DFT results

pyrite-type cobalt phosphosulfide / r²SCAN / K_0: 159 GPa
delafossite CuAlO2 [R-3m] / r²SCAN / K_0: 188 GPa; vs experimental value: bulk modulus 200 GPa (high-pressure X-ray diffraction)
trigonal Sc2AlF9 [P-3m1] / r²SCAN / K_0: 109 GPa
K2S [Fm-3m] / r²SCAN / K_0: 20 GPa
trigonal Mg2ThN2 [P-3m1] / r²SCAN / K_0: 132 GPa
rutile stannic oxide [P4_2/mnm] / r²SCAN / K_0: 207 GPa; vs experimental value: bulk modulus 203 GPa (polycrystal, 293 K, adiabatic)
Bi2MgTiO6 [R3] / r²SCAN / K_0: 99 GPa
orthorhombic LiAlTiO4 [Imma] / r²SCAN / K_0: 153 GPa
orthorhombic HfNF [Fddd] / r²SCAN / K_0: 201 GPa
antifluorite disodium oxide / r²SCAN / K_0: 53 GPa; vs experimental value: bulk modulus 55.6 GPa (synchrotron powder X-ray diffraction in a diamond anvil cell)
cubic barium iodide (BaI2) [Fm-3m] / r²SCAN / K_0: 21 GPa
monoclinic IrB3S3 [Cm] / r²SCAN / K_0: 165 GPa